Calculated properties

When rhombohedral perovskite LaAlO₃ is calculated with HSE06+D3(BJ), the theoretical minimum direct band gap is 5.610 eV. When LaAlO3 (R-3c) is measured, the band gap is 5.6 eV (single crystal, optical measurement).
When MnFeNi6 [P4/mmm] is calculated with PBEsol, the lattice parameter a is 3.496 Å, the c-axis length is 14.03 Å, the theoretical density is 8.965 g/cc, the mean distance to the closest neighbouring atom is 2.461 Å, the minimum first-shell coordination distance d_min of Mn is 2.472 Å and the first-shell Mn bond distance (max.) is 2.503 Å.
We ran PBE on AgInS₂ [Aem2] (remark: doubtful: it includes the strain energy of another functional's geometry) and found that its ΔE relative to the I4̄2d configuration is 37.54 meV/atom.
When Sc₂InGaO₆ [R3] is calculated with MACE-MPA-0 (machine-learned potential) (remark: without LO-TO splitting), the ω_max(Γ) is 612 cm⁻¹.
When GeSn₃O₈ [Cmmm] is calculated with MACE-MPA-0 (machine-learned potential), the V/N is 11.8 Å³/atom.
When TaNbN₂ [P6̄] is calculated with SevenNet-0 (machine-learned potential), the formation enthalpy is -0.93 eV per atom.
We ran PBEsol on wurtzite AlAs [P6₃mc] and found that its V/N is 22.9 Å³/atom. Experiment gives AlAs (F-43m) a volume of 22.67 Å³/atom (diffraction).
When Y₃Sc₂InN₆ [P3m1] is calculated with PET-OMAD-S (machine-learned potential), the C44 is 103.6 GPa.
We ran r2SCAN on CsPbIBr₂ [P4/mmm] and found that its orientationally averaged effective hole mass (harmonic average) is 0.168 m₀.
We ran PBE on Hf₂GeSiO₈ [I4̄] (-3% biaxial strain in the (110) plane) and found that its V/N is 9.9 Å³/atom.
When SrMn2O3 [Cmmm] is calculated with PBE, the lattice parameter a is 3.988 Å, the cell parameter along the b axis is 11.81 Å, the c-axis length is 3.565 Å, the theoretical density is 4.858 g/cc and the mean distance to the closest neighbouring atom is 2.068 Å.
When NiAl2 [P-3m1] (-0.8% uniaxial strain along [0001]) is calculated with PW91, the density of states N(E) averaged over approximately EF ± 0.2 eV is 0.413 states/eV per atom.